Calculated properties

When orthorhombic Ag1 Cu4 Pt4 Ti1 (Pmmm, No. 47) is calculated with BLYP (remark: doubtful: it includes the strain energy of another functional's geometry), the ΔE_f is -0.28 eV per atom. We ran PET-OMat-S (machine-learned potential) on tetragonal ordered Rb₀.₅Na₀.₅InSi (P4mm, No. 99) and found that its bulk modulus is 22 GPa. When tetragonal Nb1 Pd5 Zn1 (P4/mmm, No. 123) is calculated with DFT-HSE06, the elastic modulus C33 is 204.0 GPa, the elastic modulus C44 is 89.87 GPa, the ν_H is 0.296, the speed of sound (longitudinal, polycrystalline) is 4.992 km/s, the transverse wave speed c_T in a polycrystalline solid is 2.685 km/s and the Debye temperature Θ_D from the average sound velocity is 356.9 K. We ran r²SCAN+D3(BJ) on orthorhombic As1 S3 Sb1 (Pmn2₁, No. 31) (remark: doubtful: two programs disagree under rVV10) and found that its average electron effective mass is 0.52 m_e. We ran DFT-r2SCAN on orthorhombic ordered SnS₀.₂₅Se₀.₇₅ (Pmmm, No. 47) (fixed Pb₄SSe₃ cell) and found that its lowest ω_opt(Γ) (< 0 if imaginary) is -130.8 cm-1. We ran DFT-HSE06 on rhombohedral Bi1 In2 S1 (R3̄m, No. 166) (remark: doubtful: it relaxed to a cell whose proportions differ from the given one's by over 8%) and found that its lowest ω_opt(Γ) (< 0 if imaginary) is 71.40 cm-1. When trigonal As2 Ga6 N3 P1 (P31m, No. 157) is calculated with PET-OMAD-S (machine-learned potential), the bulk modulus is 98 GPa. When SrFeO3 (Pm-3m) is measured, the ordered moment is 2.96 μB (for Fe, at 2 K, by neutron diffraction, on a single crystal). We ran DFT-PBEsol on cubic perovskite SrFeO₃ (+4.5% axial strain along [001] at fixed cross-section) and found that its DOS within ~0.2 eV of E_F is 0.225 states/eV per atom, its spin polarization near E_F is -27.58 %, its largest atomic spin magnetic moment is 2.750 μ_B, its energy difference ΔE with respect to the unstrained lattice is 18.35 meV atom⁻¹ and its σ (uniaxial, tension positive) is 11.07 GPa.